Simulation summary

According to BLYP, trigonal Ca2MgS3 [P-3m1] has a formation energy of -2.01 eV per atom.

According to OFR2, orthorhombic LuVO3 [Pnma] (at 15 GPa) has a density of states within about 0.4 eV of the Fermi level of 0.399 states/eV per atom, a spin polarisation near the Fermi level of 99.87 % and a largest spin moment on one atom of 1.786 μB. As measured, LuVO3 (Pnma) at ambient pressure has an ordered moment of 1.2 μB (single crystal, for V, single-crystal neutron diffraction and spherical neutron polarimetry).

According to SOGGA, hexagonal ScFeSb [P63mc] (non-spin-polarized) has a volume of 17.0 Å³ per atom.

At the HSE06 level, monoclinic Ti2P2O9 [P21/c] ([010] axis strained uniaxially by +0.8%) (remark: doubtful) shows a mean electron effective mass of 5.37 electron masses.

At the PBEsol level, rhombohedral Mg3VNi4 [R-3m] ([11-20] axis strained uniaxially by -1.6%) shows a density of states within about 0.2 eV of the Fermi level of 0.806 states/eV per atom, an energy relative to the unstrained cell of 1.455 meV/atom and a uniaxial stress, positive in tension of -2.097 GPa.

At the PBEsol level, orthorhombic Rh3PtAl4 [Pmmm] shows a lowest optical phonon at the zone centre (negative if imaginary) of 95.04 cm⁻¹.

At the PBEsol level, Cd2SnZn2Te5 [Cc] shows a formation energy of -0.28 eV per atom.

According to r²SCAN, tetragonal Cr8Pt [I4/mmm] has a volume of 11.9 Å³ per atom.

According to PET-OMAD-S (machine-learned potential), rhombohedral Lu4Sb2BiAs [R3m] (ordered, space group R3m, 20% unlike pairs) (remark: doubtful: it relaxed to a cell whose proportions differ from the given one's by over 8%) has a volume of 26.6 Å³ per atom.

At the r²SCAN level, cubic Cu3AsS4 [P-43m] shows a calculated band gap of 0.00 eV. As measured, Cu3AsS4 (Pmn21) has a band gap of 1.24 eV.

At the PBEsol level, cubic TmCd3 [Pm-3m] shows a net magnetic moment of 0.31 μB per atom.

At the PBEsol level, SbTeO [I4/mmm] shows a volume of 21.7 Å³ per atom.

At the PBEsol level, Cr4ZrSe8 [P-3m1] (+2.25% biaxial strain in the (0001) plane) shows a strain normal to the (0001) plane of -1.661 %.

According to PBEsol+DMFT, orthorhombic MnCo5Tl6 [Cmmm] has a largest lasting moment of a d shell in the paramagnet of 3.395 μB and a largest instantaneous moment of a d shell of 3.550 μB.

According to r2SCAN+rVV10, Ag3AlGa2S6 [P31c] has a calculated band gap of 1.48 eV.

At the PBEsol+DMFT level, trigonal SnVMoS6 [P3m1] (at 2 GPa) shows a calculated band gap of 0.00 eV.

According to PET-OMAD-S (machine-learned potential), tetragonal Sc5As4Se [I4/m] (remark: without LO-TO splitting) has a highest zone-center phonon frequency of 251 cm⁻¹.

According to PBEsol, CaPtGa6 [P4/mmm] has a formation energy of -0.48 eV per atom.

At the PET-MAD-S 1.6 (machine-learned potential) level, trigonal Cs3H2F [P-3m1] shows a shear modulus (Hill average) of 8.42 GPa, a Young's modulus (Hill average) of 20.71 GPa, an energy relative to the Cmcm structure of -3.21 meV/atom, a Poisson's ratio (Hill average) of 0.231, a longitudinal speed of sound in a polycrystal of 2.497 km/s and a transverse speed of sound in a polycrystal of 1.478 km/s.

At the r²SCAN level, trigonal CrV2MoN4 [P-3m1] ((0001) in-plane biaxial strain of +2%) shows a calculated band gap of 0.00 eV.

According to PBEsol, TaV2Cr4Mo [Pmmm] has a density of states within about 0.2 eV of the Fermi level of 0.648 states/eV per atom, a shear modulus (Hill average) of 85.89 GPa, a Young's modulus (Hill average) of 230.6 GPa, a Poisson's ratio (Hill average) of 0.343, a longitudinal speed of sound in a polycrystal of 6.157 km/s and a transverse speed of sound in a polycrystal of 3.014 km/s.

At the optB88-vdW level, Sr2Cu2GaGe3 [Amm2] shows a calculated band gap of 0.00 eV.

At the TASK level, tetragonal ZnO2 (zinc dioxide) [P42/mnm] shows a density of states within about 0.2 eV of the Fermi level of 0.768 states/eV per atom.

According to r²SCAN, rhombohedral Zr5Se8 [R-3m] has a density of states within about 0.4 eV of the Fermi level of 0.411 states/eV per atom.

At the r²SCAN level, NaHg2InS4 [Cm] (on the lattice of AgHg2InS4) shows a calculated band gap of 0.89 eV.

According to PBEsol, cubic TaTiW2 [Fm-3m] has a density of states within about 0.4 eV of the Fermi level of 1.120 states/eV per atom.

At the PET-OMat-S (machine-learned potential) level, orthorhombic Ir4AgCu [Amm2] shows a volume of 14.6 Å³ per atom.

At the PET-OMAD-S (machine-learned potential) level, triclinic Cu4B4TeSSe6 [P1] shows a formation energy of -0.13 eV per atom.

According to r²SCAN, orthorhombic Ag2HgGeO4 [Ama2] has an energy relative to the Fmm2 order of 13.30 meV/atom.

According to HISS, Sc4Bi3S [Cmmm] has a volume of 24.5 Å³ per atom.

According to HISS, tetragonal Al5SiS4 [I4/m] has a calculated band gap of 0.00 eV.

According to HSE06+D3, rhombohedral ZnAs2Te [R3m] ((0001) in-plane biaxial strain of -0.5%) has a strain normal to the (0001) plane of 0.325 %.